Computed values

With HSE12s, we obtain for AgLa₂Rh₂ (space group P2/m, #10) (biaxial ε∥ = -1.2%, (001) plane) a calculated energy gap of 0.00 eV.
Calculations on VW₄Zr (space group F4̄3m, #216) with HSE06 (remark: doubtful: it includes the strain energy of another functional's geometry) yield an E_f of 0.18 eV atom⁻¹.
With PBEsol, we obtain for La₂SiZn (space group Fm3̄m, #225) an E_f of -0.46 eV atom⁻¹.
Calculations on CaWO4 (space group I41/a) (-0.75% biaxial strain in the (001) plane) with PET-MAD-S 1.6 (machine-learned potential) yield an E(ε) − E(0) of 0.860 meV atom⁻¹ and an average of the two in-plane principal stresses (tension taken as positive) of -1.426 GPa.
Calculations on LuNi4Au (space group F-43m) with r²SCAN-L yield an electronic DOS in a window of about ±0.2 eV centered on the Fermi energy of 1.033 states/eV per atom.
Calculations on AuNbTa (space group P4/nmm, #129) with PET-MAD-S 1.6 (machine-learned potential) yield a bulk modulus K of 155 GPa.
With PBEsol, we obtain for GaPS₂Se₂ (space group P1, #1) a total (electronic + ionic) dielectric constant of 10.1.
With PBEsol, we obtain for BiCu₂Sn₄ (space group R3̄m, #166) an atomic volume of 23.5 Å3/atom.
With SevenNet-l3i5+D3(BJ) (machine-learned potential), we obtain for InBN2 (space group P-4m2) a bulk modulus K of 205 GPa.
Calculations on Zr3TiO8 (space group P-43m) (+1.6% biaxial strain in the (001) plane, other dimensions held) with HSEsol yield a calculated energy gap of 4.99 eV.
Calculations on S₄Te₃Y₄ (space group C2/m, #12) ([100]–[010] shear strain: +3.6%) with r2SCAN yield a calculated energy gap of 1.71 eV.
With r²SCAN+SOC, we obtain for SnTa₂ (space group I4/mmm, #139) an E_f of -0.04 eV atom⁻¹.
Calculations on Cd₃HgSTe₃ (space group Amm2, #38) with r2SCAN yield an E_f of -0.48 eV atom⁻¹.
With PET-MAD-S 1.6 (machine-learned potential), we obtain for AsGa₃N₂ (space group P3m1, #156) (remark: without LO-TO splitting) a highest phonon wavenumber at q = 0 (without LO–TO splitting) of 671 cm-1.
Calculations on Cs2KCo3Se6 (space group C2/m) (-1.2% biaxial strain in the (100) plane) with HSE06 yield an atomic volume of 22.6 Å3/atom.
Calculations on CuGe₂LaZn (space group I4̄m2, #119) with SevenNet-l3i5 (machine-learned potential) yield an E_f of -0.53 eV atom⁻¹.
Calculations on B₄LuY₃ (space group Cm, #8) (biaxial ε∥ = -0.8%, (001) plane) with PBEsol yield a lowest q = 0 optical phonon frequency ν_opt (minus sign if imaginary) of 115.7 cm-1.
With PBEsol+DMFT, we obtain for AgAl₂Co₄Cu (space group Cmmm, #65) (biaxial ε∥ = +1.5%, (001) plane) a max. long-lived d moment (PM state) of 0.963 Bohr magnetons, a largest equal-time local magnetic moment of any d shell of 1.597 Bohr magnetons and a quasiparticle mass enhancement 1/Z of 3.080.
Calculations on BrClGe (space group C2/m, #12) (under an applied pressure of 4 GPa) with LDA (remark: without LO-TO splitting) yield a highest phonon wavenumber at q = 0 (without LO–TO splitting) of 243 cm-1.
Calculations on KLiTe₂Zn (space group I4̄m2, #119) with PET-OMat-S (machine-learned potential) yield a Hill shear modulus of 8.27 GPa, a VRH-averaged elastic modulus E of 21.80 GPa, an elastic stiffness c11 of 48.17 GPa, an elastic stiffness c12 of 5.55 GPa, an elastic stiffness c13 of 9.92 GPa and an elastic stiffness c33 of 33.54 GPa.
Calculations on AgAuSc (space group I4mm, #107) with HSE12s yield a calculated energy gap of 0.00 eV.
Calculations on Ge₂Mg₂O₈Sn (space group C2/m, #12) with PBEsol yield a vt (polycrystal) of 3.089 km s⁻¹ and a Debye temperature from elastic constants of 464.9 K.
With HSE06, we obtain for LuScCS (space group R3m) an E_f of -1.50 eV atom⁻¹.
With AM05, we obtain for PtPdCo2Ni2 (space group Imm2) a total magnetic moment per atom of 0.91 μB/atom.
Calculations on CdI2-type GeI2 (space group P-3m1) (+0.75% biaxial strain in the (0001) plane) with HISS yield a calculated energy gap of 2.84 eV. In experiments on unstrained GeI2 (P-3m1), the band gap is 2.59 eV (optical measurement).
Calculations on Se₃SiZn (space group R3̄, #148) with r2SCAN yield an electron effective mass of 0.13 m₀.
Calculations on BaZrO₃ (barium zirconate) (space group R3̄, #148) with r²SCAN+D3(BJ) yield a Γ-point frequency of the computational cell's topmost phonon branch of 655.4 cm-1.
Calculations on VCoGe (space group F-43m) with PBEsol (remark: without LO-TO splitting) yield a highest phonon wavenumber at q = 0 (without LO–TO splitting) of 301 cm-1.
Calculations on AlCl₆K₂Li (space group Fm3̄m, #225) with LDA (remark: doubtful) yield a mh* (harmonic average over directions) of 1.072 m₀.
Calculations on LaPtSi₂ (space group R3̄m, #166) with r2SCAN yield a phonon resistivity ρph perpendicular to c at T = 300 K of 22.34 μΩ·cm, an e-ph resistivity at 300 K (I ∥ c) of 26.14 μΩ·cm, an e-ph coupling constant of 0.362 and a mean free path of electrons at 300 K of 8.629 nm.
Calculations on Re₅S₆Se₄ (space group Cm, #8) with r²SCAN+D3(BJ) yield an average Re-site bond length (6 nearest neighbors) of 2.447 angstrom.
Calculations on B₂GaO₆Sr (space group R3̄, #148) with PBEsol yield a lowest q = 0 optical phonon frequency ν_opt (minus sign if imaginary) of 122.5 cm-1.